Crystal; Space group; Case; Theory; Remark; top zone-centre optical mode [cm^-1]; measured
GePb4C5; R3m; -; PET-OMAD-S (machine-learned potential); without LO-TO splitting; 1428; -
ZnCl2 (zinc(II) chloride); -; isolated sheet, +1% biaxial strain in its plane; PBE; without LO-TO splitting; 262; -
Sn2SSe; R-3m; at 0.5 GPa; PET-OMat-S (machine-learned potential); without LO-TO splitting; 171; -
AlSc2N3; Immm; +2.25% shear strain between [001] and [100]; PBEsol; without LO-TO splitting; 631; -
Au3LaBa2O6; P4/mmm; -; MACE-MPA-0 (machine-learned potential); without LO-TO splitting; 565; -
Al3W; I4/mmm; -; PBE; without LO-TO splitting; 365; -
NbZrSr2O6; P4/mmm; -; PET-OMat-S (machine-learned potential); without LO-TO splitting; 750; -
Fe2Mn2N; Cmmm; -; MACE-MPA-0 (machine-learned potential); without LO-TO splitting; 513; -
tetragonal WSi2; I4/mmm; -1.5% biaxial strain in the (001) plane; PBE; without LO-TO splitting; 431; WSi2 (I4/mmm): highest zone-centre phonon 450 cm⁻¹ (film, Raman scattering)
ordered Sc0.5In0.5N; R-3m; -3% uniaxial strain along [0001]; MACE-MPA-0 (machine-learned potential); without LO-TO splitting; 506; -
Sn2AuRhZr2; R3m; -; MACE-MPA-0 (machine-learned potential); without LO-TO splitting; 189; -
IrCoRuSi6; P3m1; -; PET-OMat-S (machine-learned potential); without LO-TO splitting; 350; -
AlB2N3; Fmm2; at 2 GPa; rVV10; without LO-TO splitting; 1185; -
antifluorite dilithium telluride; Fm-3m; -; PBEsol; without LO-TO splitting; 305; -
MgPb3Se4; R-3m; -; GFN1-xTB (tight binding); without LO-TO splitting; 210; -
Cu3PBi; Pmm2; -; PBE; without LO-TO splitting; 350; -
CuCl; P4/nmm; -; PBE+D3(BJ); without LO-TO splitting; 249; CuCl (F-43m): highest zone-centre phonon 166 cm⁻¹ (4.2 K, inelastic neutron scattering)
TiN (titanium(III) nitride); -; +1.5% uniaxial strain along [111]; PBEsol; without LO-TO splitting; 530; -
PbSi5Ge5C; Cm; -; PET-OMAD-S (machine-learned potential); without LO-TO splitting; 765; -
trigonal Te; P3121; -2.4% biaxial strain in the (0001) plane, other dimensions held; PBE+D3; without LO-TO splitting; 128; unstrained Te (P3221): highest zone-centre phonon 142 cm⁻¹ (Raman)
PtCo; Pm-3m; -; MEAM (force field); without LO-TO splitting; 302; -
LaTaO4; Pmn21; on the lattice of LuTaO4; SevenNet-0 (machine-learned potential); without LO-TO splitting; 886; unstrained LaTaO4 (P21/c): highest zone-centre phonon 832 cm⁻¹ (polycrystal, 97.5% dense, infrared reflectivity fit)
Co3SeSn2S; R3m; -; PET-OMat-S (machine-learned potential); without LO-TO splitting; 414; -
InTe; R3m; on the lattice of InSe; CHGNet 0.3.0+D3(BJ) (machine-learned potential); without LO-TO splitting; 210; -